Simulation summary

PBE run on Cu6 In1 Sn1 (space group P4/mmm), +1% (001) biaxial strain, out-of-plane dimension fixed finished: density of states within about 0.2 eV of the Fermi energy = 0.309 states/eV per atom, direction-averaged in-plane stress σ_ip (positive for tension) = 2.285 GPa
rSCAN run on Ga1 Ge1 Li1 (space group P63mc), biaxial ε_∥ = +1%, (0001) plane (remark: doubtful) finished: density of states within about 0.2 eV of the Fermi energy = 0.034 states/eV per atom
TPSS run on Ba2 Bi1 O6 Ta1 (space group P4/mmm), under 8 GPa pressure (remark: doubtful) finished: density of states within about 0.2 eV of the Fermi energy = 0.111 states/eV per atom
PBE run on ordered InP0.5Sb0.5 (space group P4/mmm) finished: density of states within about 0.2 eV of the Fermi energy = 0.572 states/eV per atom, avg. Fermi velocity v_F = 7.446 10⁵ m/s
PBEsol run on double perovskite barium ferromolybdate (space group Fm-3m) finished: density of states within about 0.2 eV of the Fermi energy = 0.199 states/eV per atom, spin polarization near the Fermi level = -100 %, maximum spin magnetic moment on a single atom = 3.569 μB [experimental value: ordered moment = 4.1 μB (for Fe, 10 K, neutron powder diffraction)]
r2SCAN+rVV10 run on NbWTe4, sheet, +3% uniaxial strain in its plane, at right angles to a shortest lattice vector finished: density of states within about 0.2 eV of the Fermi energy = 0.597 states/eV per atom, ΔE vs. the undeformed cell = 8.439 meV atom⁻¹, σ_2D (uniaxial, tensile positive) = 2.318 N/m
LDA run on ordered Hf0.25Ti0.75N (space group Pm-3m) finished: density of states within about 0.2 eV of the Fermi energy = 0.409 states/eV per atom, polycrystalline shear modulus in the Voigt-Reuss-Hill approximation = 199.4 GPa, Young's modulus (Voigt–Reuss–Hill average) = 491.3 GPa, C11 = 687.9 GPa, C12 = 113.9 GPa, C44 = 155.8 GPa
r2SCAN run on C1 Hf1 N2 Ti2 (space group I4/mmm), under uniaxial strain of -4.5% in the [001] direction, other dimensions fixed finished: density of states within about 0.2 eV of the Fermi energy = 0.329 states/eV per atom, ΔE vs. the undeformed cell = 49.08 meV atom⁻¹, σ_uniaxial (tensile > 0) = -36.39 GPa